Simulation summary

[vdW-DF3-opt1] MgYAlSi2 (space group P3m1): density of electronic states g(E) within roughly 0.2 eV on either side of the Fermi level = 0.186 states/eV per atom
[r²SCAN] YAlO3 (space group R-3c), -1.2% biaxial strain in the (0001) plane: cell volume per atom = 9.9 Å^3/atom; vs lab value: unstrained YAlO3 (P63/mmc): volume = 12.34 Å³/atom (diffraction)
[r²SCAN] Zr2CN (space group P63/mmc): resistivity ρ at 300 K = 43.0 μΩ-cm
[r²SCAN] LaY2Fe3Si6 (space group C2/m): density of electronic states g(E) within roughly 0.4 eV on either side of the Fermi level = 0.674 states/eV per atom, maximum zone-centre vibrational frequency of the computational cell = 398.5 1/cm, ΔE_mix vs. R-3m LaFeSi2 and R-3m YFeSi2 = 15.22 meV/atom
[r²SCAN] MgZr2Au (space group P4mm): volumetric mass density = 7.937 g/cm^3, mean distance to the closest neighbouring atom = 2.934 Å, a-axis length = 3.227 Å, c-axis length = 8.109 Å, mean Au-site bond distance (CN = 8) = 2.892 Å
[B1WC] ZnHfO3 (space group R3c): calculated band gap = 5.20 eV
[PBEsol] La3Ga2 (space group I4/mmm): formation energy = -0.43 eV atom⁻¹
[r²SCAN+SOC] Ga2N (space group R-3m): cell volume per atom = 12.4 Å^3/atom
[mBJ] Cd2Si2P3As (space group C2), at the lattice parameters of Mg2Si2P3As: calculated band gap = 1.80 eV
[MACE-MPA-0+D3(BJ) (machine-learned potential)] MgZrN2 (space group R-3m), +1% biaxial strain in the (0001) plane: cell volume per atom = 11.5 Å^3/atom
[r²SCAN-L] MoPt2 (space group Fd-3m): formation energy = 0.20 eV atom⁻¹
[r²SCAN] ZrTiFe2 (space group P4/mmm): formation energy = -0.06 eV atom⁻¹